monoclinic Mg₂HgTe₃ (space group Cc, #9); DD-RSH-CAM with spin-orbit coupling; calculated Eg: 2.21 eV
monoclinic Ca₂FeMoO₆ (space group P2₁/c, #14); HSE06; calculated Eg: 0.00 eV
rhombohedral TlBiO₃ (space group R3c, #161); HSE06; calculated Eg: 2.75 eV
cubic AgTe₂ (space group Pa3̄, #205); r²SCAN+rVV10; calculated Eg: 0.00 eV
tetragonal Sr₃CdO (space group P4/mmm, #123); r²SCAN; calculated Eg: 0.00 eV
Zr3C2N (space group Immm); r²SCAN; calculated Eg: 0.00 eV
tetragonal Ca₃Rh₂ (space group I4/mmm, #139), no spin; r²SCAN; calculated Eg: 0.00 eV
monoclinic ordered Sr₀.₅Ca₀.₅O₂ (space group C2, #5); r²SCAN; calculated Eg: 3.58 eV
monoclinic Cu₈Cd₃Sn₄NbTe₈Se₈ (space group Cm, #8); r²SCAN+rVV10; calculated Eg: 0.00 eV
triclinic NbSi₇O₁₆ (space group P1, #1); HSE06; calculated Eg: 2.69 eV
Ag8PdIn7Te8Se8 (space group C2); HSE06; calculated Eg: 0.28 eV
CuCd2InS4 (space group I-42m); DD-r²SCANH with spin-orbit coupling; calculated Eg: 1.54 eV
tetragonal CuIn₂AsTe₂ (space group I4̄m2, #119); HSE06+D3; calculated Eg: 0.78 eV
chalcopyrite lithium indium telluride; HSE06; calculated Eg: 2.29 eV [measured: band gap = 1.46 eV (chalcopyrite)]
triclinic Ca₈La₈Mn₇Fe₈TiO₄₈ (space group P1, #1); r²SCAN+U; calculated Eg: 1.79 eV
rhombohedral CaCdO₂ (space group R3̄m, #166); HSE06; calculated Eg: 3.36 eV [measured: Cd0.5Ca0.5O (alloy, Fm-3m): optical gap = 2.83 eV]